Computed values

Formula	Symmetry	Case	Method	Result	experiment
MnPbO3	R-3c	at 2.5 GPa	DFT (PBEsol)	D_calc 9.307 g cm⁻³; average nearest-neighbor distance 2.031 Å; average Pb-site bond length (6 nearest neighbors) 2.585 Å	-
Mo3NiC3	Cmcm	-	DFT (PBE)	magnetic moment per atom 0.00 μB per atom	-
CdRh2O4	Fd-3m	-	DFT (r2SCAN)	V/N 12.2 Å³/atom	-
SrSnS3	R3m	-	DFT (PBE)	a 4.075 Å; c-axis length 25.79 Å; D_calc 4.064 g cm⁻³; average nearest-neighbor distance 2.766 Å	-
α-CuInSe2	-	under biaxial strain of +0.5% in the (001) plane	PET-OMat-S+D3(BJ) (machine-learned potential)	V/N 24.4 Å³/atom	unstrained CuInSe2 (I-42d): volume 24.26 Å³/atom (diffraction)
KTiOTe	Pmm2	biaxially strained by +2% in the (010) plane, cell otherwise fixed	DFT (PBE)	magnetic moment per atom 0.27 μB per atom	-
Nb2RuCu	P4mm	-	DFT (PBEsol)	V/N 15.1 Å³/atom	-
PbTe	-	ultrathin sheet	LAK	CBM depth below vacuum 3.08 eV	-
ordered Si0.5Ge0.5	R3m	under biaxial strain of -1% in the (11-20) plane	GFN1-xTB (tight binding)	calculated lowest direct band-gap energy E_dir 0.598 eV	-
CoNi3	R-3m	under biaxial strain of +3% in the (0001) plane	DFT-LDA	V/N 10.5 Å³/atom	-
ordered Rb0.5Li0.5TaO3	R32	external pressure of 10 GPa	PBE0@PBE	calculated band-gap energy 5.01 eV	-
ordered PbHf0.5Ti0.5O3	Imm2	-	MACE-MPA-0 (machine-learned potential)	lowest ω_opt(Γ) (< 0 if imaginary) 38.48 cm^-1	-